crystal	space group	method	atomic volume [Å³ per atom]	experiment
orthorhombic Sn<sub>2</sub>CuPd	Pnnm	PET-OMat-S (machine-learned potential)	20.0	-
monoclinic Mo<sub>2</sub>WNb<sub>2</sub>	C2/m	PET-MAD-S 1.6 (machine-learned potential)	16.7	-
zinc-blende BP	F-43m	SevenNet-0 (machine-learned potential)	11.6	volume 11.77 Å³/atom (diffraction)
Al3As2Sb	Imm2	DFT-r2SCAN	24.9	-
double perovskite OsCaBa<sub>2</sub>O<sub>6</sub>	-	DFT-PBE	15.0	volume 14.60 Å³/atom (diffraction)
monoclinic NiSePS<sub>2</sub>	C2	PBE+D3(BJ)	18.6	-
trigonal LuLa<sub>3</sub>O<sub>6</sub>	P3m1	MACE-MPA-0 (machine-learned potential)	15.6	-
body-centered cubic Au	-	PET-OMat-S (machine-learned potential)	18.0	Au (Fm-3m): volume 16.88 Å³/atom (293 K, diffraction)
orthorhombic WRuO<sub>5</sub>	Amm2	DFT-PBEsol	12.8	-
orthorhombic PdPtGeSi	Pmc2<sub>1</sub>	SevenNet-l3i5 (machine-learned potential)	16.0	-
zinc-blende InAs	F-43m	DFT-PBEsol	28.3	volume 27.79 Å³/atom (diffraction)
rock-salt PbSe	Fm-3m	DFT-PBE	30.1	volume 28.45 Å³/atom (120 K, diffraction)
Mn3Co2IrGe6	Cmmm	DFT-PBEsol	14.5	-
trigonal ordered InSe<sub>0.5</sub>S<sub>0.5</sub>	P3m1	PBE+D3(BJ)	27.7	-
orthorhombic NiFe<sub>3</sub>B<sub>2</sub>	Fmm2	DFT-PBEsol	8.7	-
cubic ordered CdSe<sub>0.75</sub>S<sub>0.25</sub>	P-43m	revPBE+D3(BJ)	27.5	-
Cr3S4-type Fe<sub>3</sub>Se<sub>4</sub>	-	MACE-MPA-0 (machine-learned potential)	16.4	volume 17.70 Å³/atom (diffraction)
monoclinic Pb<sub>3</sub>SnPd<sub>8</sub>Ge<sub>4</sub>	Cm	DFT-PBE	19.3	-
monoclinic MoSnSe<sub>2</sub>S<sub>2</sub>	Pm	PBE+D3(BJ)	21.3	-
TiFe2C	Fm-3m	PET-OMat-S (machine-learned potential)	9.8	-
Ta2ZrN3	P-62m	PET-OMAD-S (machine-learned potential)	11.6	-
cubic Pb<sub>3</sub>K	Pm-3m	DFT-PBE	32.8	-
Zn2SSe	R3m	MACE-MPA-0 (machine-learned potential)	22.0	-
monoclinic In<sub>3</sub>Sn<sub>4</sub>SbSe<sub>10</sub>	Pm	DFT-PBEsol	26.4	-